DFT results

PBEsol+D3(BJ) predicts that MgZnCd2Te4 in Cm (ε_biax = -3% in the (010) plane) has a calculated direct band gap of 0.923 eV. HISS predicts that Ti3V2WRh3Ga3 in Imm2 has a calculated E_gap of 0.00 eV. optB88-vdW predicts that Hf2Ge in I4/mcm (ε_[110] = -0.5%, uniaxial) has an atomic volume of 19.6 Å3/atom. PET-OMat-S (machine-learned potential) gives MgPbAsP in I212121 an E_f of -0.12 eV/atom. PET-MAD-S 1.6 (machine-learned potential) predicts that AuCu2SiS4 in I-42m has a minimum optical phonon frequency ω_min at the Γ point (imaginary modes negative) of 28.21 cm^-1. hybrid DFT (HSE06) predicts that InAl4N5 in R-3m ((0001)-plane biaxial strain: +1.6%, cell clamped out of plane) has a calculated direct band gap of 4.329 eV. Experimentally, Al0.8In0.2N (alloy, P63mc) has a band gap of 4.44 eV (film, in the basal plane, 300 K, spectroscopic ellipsometry). DFT (LDA) gives W3MoS8 in Pmm2 an atomic volume of 17.2 Å3/atom. DFT (r2SCAN) gives MgO in R3m (on the lattice of ZnO) a minimum optical phonon frequency ω_min at the Γ point (imaginary modes negative) of 118.4 cm^-1. PET-MAD-S 1.6+D3(BJ) (machine-learned potential) gives TiSn3S3Se5 in P3m1 an E_f of -0.70 eV/atom. r2SCAN+SOC predicts that AgTlGeH6 in P312 has a calculated E_gap of 0.00 eV. DFT (LDA) gives calcium thioaluminate in R-3m a hole effective mass (harmonic mean over directions) of 0.770 m₀, a G_VRH of 21.62 GPa, a Hill Young's modulus E_H of 55.75 GPa, an elastic modulus C11 of 97.86 GPa and an elastic modulus C12 of 39.33 GPa. PET-MAD-S 1.6+D3(BJ) (machine-learned potential) predicts that MgThBr6 in C2/m has a minimum optical phonon frequency ω_min at the Γ point (imaginary modes negative) of 39.01 cm^-1.